DFT results

Crystal & Space group & Case & Functional & Remark & Result & observed \\
\hline
In$_3$Au$_2$Sb & R3m, rhombohedral & neutral Sb-on-Au antisite defect (next to 5 In and 3 Sb), +2% biaxial strain in the (0001) plane of the ordered structure, 24-atom supercell & optB88-vdW & doubtful & mean density of states in a window of roughly ±0.4 eV centred on E$_F$ 0.404 states/eV per atom & - \\
VTaO$_5$ (010) & P2$_1$/m, monoclinic & 5.6 Å thick film & HSE06 & - & calculated energy gap 3.5 eV & - \\
TiHfSi$_4$ (010) & Amm2, orthorhombic & 3.6 Å thick film & PBEsol & - & WF 4.6 eV & - \\
1T'-TaTe2 & C2/m & (010) surface, 3.6 Å film & PET-OMat-S (machine-learned potential) & - & surface energy σ 0.4 J m⁻² & - \\
Al$_6$SbAs$_5$ (10$\bar{1}$0) & P31m, trigonal & 18.3 Å thick film & PBE & - & IP 5.0 eV & - \\
Nb$_2$CN & P$\bar{6}$m2, hexagonal & Cl atom occupying a C lattice site, site fraction 1/12 & r²SCAN+D3(BJ)-ATM & - & mean density of states in a window of roughly ±0.4 eV centred on E$_F$ 0.428 states/eV per atom & - \\
Y3NbO7 & Cmcm & - & HSE06 & - & calculated energy gap 4.3 eV & - \\
Al$_3$Ag (11$\bar{2}$0) & P$\bar{6}$m2, hexagonal & 7.2 Å thick film & PBEsol & - & WF 4.1 eV & - \\
Sr2NF & R-3m & - & PBE & - & calculated energy gap 1.5 eV & - \\
TiNbO4 & I-4m2 & (100) surface, 3.9 Å film & WC & - & mean density of states in a window of roughly ±0.2 eV centred on E$_F$ 0.415 states/eV per atom; maximum local spin moment 0.000 Bohr magnetons & - \\
InYH$_6$O$_6$ & P$\bar{6}$, hexagonal & - & PBEsol & - & V/N 8 Å³/atom & - \\
CdMgTe$_2$ & P3m1, trigonal & neutral vacant Mg site, pure-element reservoirs, 36-atom supercell & MACE-MPA-0 (machine-learned potential) & - & energy of formation 2.3 eV & - \\
rock salt zirconium nitride (001) & - & 9.2 Å thick film & LDA & - & mean density of states in a window of roughly ±0.2 eV centred on E$_F$ 0.428 states/eV per atom & - \\
tantalum pentoxide (010) & Cmmm, orthorhombic & 6.6 Å thick film & MACE-MPA-0 (machine-learned potential) & - & surface energy σ 0.7 J m⁻² & - \\
ZnGeCl6 & - & sheet & PBE & - & CBM depth below vacuum 5.2 eV & - \\
anatase HfO2 & I41/amd & (110) surface, 5.7 Å film & AM05 & - & IP 6.6 eV & - \\
FeCo (001) & P2/c, monoclinic & 8.0 Å thick film & r2SCAN & - & mean density of states in a window of roughly ±0.2 eV centred on E$_F$ 0.629 states/eV per atom; spin polarization around the Fermi energy -61.71 %; maximum local spin moment 3.032 Bohr magnetons & - \\
Pb3CdTe4 & R-3m & neutral Pb-on-Te antisite (next to 6 Pb), 32-atom cell, from the pure elements & PBEsol & doubtful & energy of formation 2.1 eV & - \\
nickel oxide (110) & Fm$\bar{3}$m, cubic & 7.3 Å thick film & PBEsol & doubtful & average nearest-neighbor distance 1.978 Å; separation of the film's two opposite outermost atomic planes 5.735 Å; shortest interatomic distance 1.907 Å & - \\
Al$_2$CTe & R3m, rhombohedral & - & PBE+D3(BJ) & doubtful: it includes the strain energy of another functional's geometry & ΔE$_f$ 0.1 eV per atom & - \\
WMoS4 & - & sheet & HSE06 & - & calculated widest band gap in the vicinity of the Fermi level 2.370 eV; calculated HOMO-LUMO gap 2.370 eV & - \\
InScN$_2$ & R$\bar{3}$m, rhombohedral & neutral Sc-on-In antisite defect, 32-atom host supercell & PBE0 & - & calculated widest band gap in the vicinity of the Fermi level 2.893 eV; calculated HOMO-LUMO gap 2.893 eV & - \\
Ga$_3$Ir & P4$_2$/mnm, tetragonal & - & PET-OMat-S (machine-learned potential) & - & V/N 19 Å³/atom & - \\
In$_2$Y$_3$N$_5$ (11$\bar{2}$0) & R$\bar{3}$m, rhombohedral & 3.4 Å thick film & PBE & - & calculated energy gap 0.6 eV & - \\
Ge$_2$As$_2$Te$_5$ & P$\bar{3}$m1, trigonal & B atom occupying a Ge lattice site, site fraction 1/8 & rev-vdW-DF2 & doubtful: the moment doesn't fit the electron count, so bands are partly filled on this k-mesh & total magnetization of the cell 0.563 Bohr magnetons; maximum local spin moment 0.070 Bohr magnetons & - \\
B2 OsTi & Pm$\bar{3}$m, cubic & - & PBE & - & mean density of states in a window of roughly ±0.4 eV centred on E$_F$ 0.205 states/eV per atom & - \\
ScTaGe4 & F222 & (110) surface, 6.6 Å film & WC & doubtful: it includes the strain energy of another functional's geometry & surface energy σ 1.5 J m⁻² & - \\
2H-SnS2 & P-3m1 & sheet, 1 layer & PBE+D3 & - & CBM depth below vacuum 5.6 eV & SnS2 (P-3m1): electron affinity 4.24 eV \\
cubic aluminum nitride (110) & F$\bar{4}$3m, cubic & 7.8 Å thick film & HSE03 & - & IP 6.2 eV & AlN (P63mc): ionisation energy 9.5 eV (air-exposed epitaxial film, unchanged after sputter and anneal, synchrotron ARUPS) \\
CrTiH & Amm2, orthorhombic & - & PBE & - & cell parameter a 4.051 Å; lattice parameter b 3.212 Å; c lattice constant 4.661 Å; crystal density 5.523 g/cm³; average nearest-neighbor distance 1.847 Å; shortest interatomic distance 1.716 Å & - \\
PdPtSi (100) & I$\bar{4}$m2, tetragonal & 4.1 Å thick film & PW91 & - & WF 5.1 eV & - \\
hcp Li & P63/mmc & (0001) surface, 7.6 Å film & LDA & - & WF 3.5 eV & Li (Im-3m): work function 2.9 eV \\